Benchmark for Er2CuB4O10 (P21/c)

Volume. Calculations give 8.91 Å³/atom with r²SCAN and 8.91 Å³/atom with r2SCAN+U. In the lab it is 8.94 Å³/atom (diffraction).